Measurements on SrTa2O6 (Pnma) find a = 11.013, b = 7.632, c = 5.621 Å (diffraction, on the paper's own axes). r2SCANh gives SrTa₂O₆ (Pnma, #62) an a-axis length of 11.020 angstrom, a lattice parameter b of 7.622 angstrom and a c-axis lattice parameter of 5.617 angstrom.
When GdNi (Cmcm) is measured, a = 3.778, b = 10.365, c = 4.221 Å (diffraction, on the paper's own axes). r2SCAN predicts that GdNi (Cmcm, #63) has an a-axis length of 3.773 angstrom, a lattice parameter b of 10.360 angstrom and a c-axis lattice parameter of 4.166 angstrom.
As measured, Cu2ZnSiS4 (Pmn21) has a smallest direct gap of 3.48 eV (wurtz-stannite, single crystal, E parallel to c, extrapolated to 0 K, piezoreflectance). r2SCAN+D3 predicts that Cu₂ZnSiS₄ (Pmn2₁, #31) has a calculated E_g (direct) of 1.87 eV.
AM05 gives Nb3Au (Pm-3n) a magnetic moment of 0.00 μB per atom.
In the lab, CsBr (Pm-3m) shows a shear modulus of 8.9 GPa (polycrystal, 293 K, Hill average computed from single-crystal elastic constants), a Young's modulus of 23.4 GPa (polycrystal, 220 K, Hill average computed from single-crystal elastic constants), a Poisson's ratio of 0.266 (CsCl structure, polycrystal, 298 K, Voigt-Reuss-Hill average of single-crystal constants, from single-crystal elastic constants), a C11 of 30.63 GPa (CsCl type, single crystal, 298 K) and a C12 of 8.4 GPa (CsCl type, single crystal, 298 K). HSE06 predicts that CsCl-type CsBr has an isotropic shear modulus of 7.42 GPa, a Young's modulus (isotropic average) of 18.8 GPa, an effective isotropic Poisson ratio of 0.264, a second-order elastic constant C11 of 28.4 GPa, a second-order elastic constant C12 of 5.7 GPa and a second-order elastic constant C13 of 5.7 GPa.
rev-vdW-DF2 predicts that SrIn₂As₂ (P6₃/mmc, #194) has a V/N of 28.6 Å3/atom.
In experiments on Ni3TeO6 (R3), a = 5.106, c = 13.762 Å (295 K, X-ray powder diffraction). BEEF-vdW gives Ni₃TeO₆ (R3, #146) an a-axis length of 5.181 angstrom and a c-axis lattice parameter of 14.020 angstrom.
As measured, KH3Se2O6 (Pbcn) has a formation enthalpy of -1329.1 kJ/mol, or -1.1479 eV/atom (polycrystal, 298.15 K, solution calorimetry). LAK gives KH₃Se₂O₆ (Pbcn, #60) a formation enthalpy of -1.12 eV per atom.
LAK predicts that Pd2HfGa (Fm-3m) has a magnetic moment of 0.00 μB per atom.
vdW-DF-cx predicts that cadmium ferrite (CdFe₂O₄) (remark: in its own antiferromagnetic order) has a magnetic moment of 0.00 μB per atom.
vdW-DF3-opt2 gives CuAl2-type FeGe₂ (remark: in its own antiferromagnetic order) a magnetic moment of 0.00 μB per atom.
Experimentally, NiPS3 (C2/m) has a band gap of 1.6 eV (monoclinic, approximate). PBEsol+DMFT at 600 K, paramagnetic gives NiPS3 (C2/m) (on the r2SCAN+rVV10 structure) a calculated VBM–CBM gap of 2.40 eV.